Simulation summary

According to HSE06, SnSi3Ge6 (space group Cm) has a calculated Eg^dir of 1.179 eV.
At the HSE06 level, half-Heusler ScPtSb (-3% biaxial strain in (110), no Poisson relaxation) shows a calculated Eg^dir of 1.704 eV.
According to DD-r2SCANH, calcium ferrite-type CaAl2O4 (space group Pnma) has a calculated Eg^dir of 8.426 eV.
According to r2SCAN, BaSrBiF (space group P4/nmm) (constrained to the BaCaBiF lattice) has a calculated Eg^dir of 0.960 eV.
At the CAM-B3LYP level, Sc4La3BiO12 (space group P1) (-1% isotropic strain within the (001) plane) shows a calculated Eg^dir of 7.618 eV.
According to r2SCAN0, Mg4SSe2Te (space group P-4m2) has a calculated Eg^dir of 3.976 eV.
According to HSE06, KZnSb (space group P63/mmc) has a calculated Eg^dir of 1.358 eV.
According to ωB97X, CaMgSe2 (space group R-3m) has a calculated Eg^dir of 8.120 eV.
According to HSE06, PbTi2O5 (space group Pmmn) has a calculated Eg^dir of 3.909 eV.
According to PBEsol, K2TiCl6 (potassium hexachlorotitanate) (space group P-3m1) has a calculated Eg^dir of 2.064 eV.
According to PBEsol, Sr2CuInO3S (space group P4/nmm) (+0.8% isotropic strain within the (001) plane) has a calculated Eg^dir of 0.724 eV. When unstrained Sr2CuInO3S (P4/nmm) is measured, the band gap is 2.29 eV (powder, diffuse reflectance).
According to HSE06+D3(BJ), InGaTe2 (space group P3m1) has a calculated Eg^dir of 0.897 eV.
At the HSEsol level, Sn2GeSi (space group C2) shows a calculated Eg^dir of 0.516 eV.
According to mBEEF, Sr2ZnS2F2 (space group P-4m2) has a calculated Eg^dir of 3.292 eV.
According to TASK, CuNO3 (copper(I) nitrate) (space group R-3c) has a calculated Eg^dir of 0.822 eV.
At the r2SCAN level, BaBO3 (space group P1) (under 4.5 GPa pressure) shows a calculated Eg^dir of 4.441 eV.